Simulation summary

formula & space group & case & theory & remark & result & experiment \\
\hline
AgCd2GaTe4 & Pmn21 & - & HISS & - & calculated energy band gap 1.8 eV & - \\
SrPb2S3 & P-3m1, #164 & - & DFT-r2SCAN & - & directionally averaged hole effective mass (harmonic mean) 0.307 mₑ & - \\
indium(III) arsenate & I41/a, #88 & cell parameters taken from BiAsO4 & DFT-PBEsol & - & average nearest-neighbor distance 1.854 Å; average distance from the In site to its 8 nearest neighbors 2.425 Å & - \\
RhY & P63/mmc, #194 & - & DFT (LDA) & without LO-TO splitting & top zone-centre optical mode 197 cm⁻¹ & - \\
Hf2TiTe6 & C2/m & - & BEEF-vdW & - & average volume per atom 31 A^3/atom & - \\
HgCd2MgS4 & I-42m, #121 & (001) in-plane biaxial strain of -0.5% & DFT-PBEsol & - & ΔE vs. the undeformed cell 0.179 meV atom⁻¹; half-trace of the in-plane stress tensor (compression negative) -0.238 GPa & - \\
ZnCd2STe2 & Cm, #8 & - & r2SCAN0+SOC & - & calculated energy band gap 2.3 eV & - \\
Ni5Co & P-6m2, #187 & - & PET-OMat-S (machine-learned potential) & - & average volume per atom 11 A^3/atom & - \\
Al3InN2As2 & P3m1, #156 & - & DFT-r2SCAN & - & lowest optical phonon frequency at Γ (imaginary shown as negative) 52.44 cm⁻¹ & - \\
NaSnCl3 & R3c & - & mBEEF & - & directionally averaged hole effective mass (harmonic mean) 1.874 mₑ & - \\
Ni2Ir3Co3Si4 & I-42m, #121 & - & r2SCAN+rVV10 & - & average volume per atom 13 A^3/atom & - \\
InYCu & P63/mmc, #194 & - & DFT-HSE06 & without LO-TO splitting & top zone-centre optical mode 185 cm⁻¹ & - \\
barium disulfide & I4/mcm, #140 & (001) in-plane biaxial strain of +1% & DFT-HSE06 & - & calculated energy band gap 2.4 eV & BaS2 (C2/c): band gap = 2.72 eV (nanostructure, diffuse reflectance) \\
NbTi2CN2 & Imm2, #44 & - & DFT-PBEsol & - & lowest optical phonon frequency at Γ (imaginary shown as negative) 194.3 cm⁻¹; electron-phonon coupling constant λ 0.600; mean free path of electrons at 300 K 4.804 nm & - \\
Ga6InAs7 & I-4m2, #119 & - & DFT-PBEsol & without LO-TO splitting & top zone-centre optical mode 273 cm⁻¹ & - \\
AgZnPO4 & I-4 & - & DFT-PBEsol & - & calculated energy band gap 1.8 eV & - \\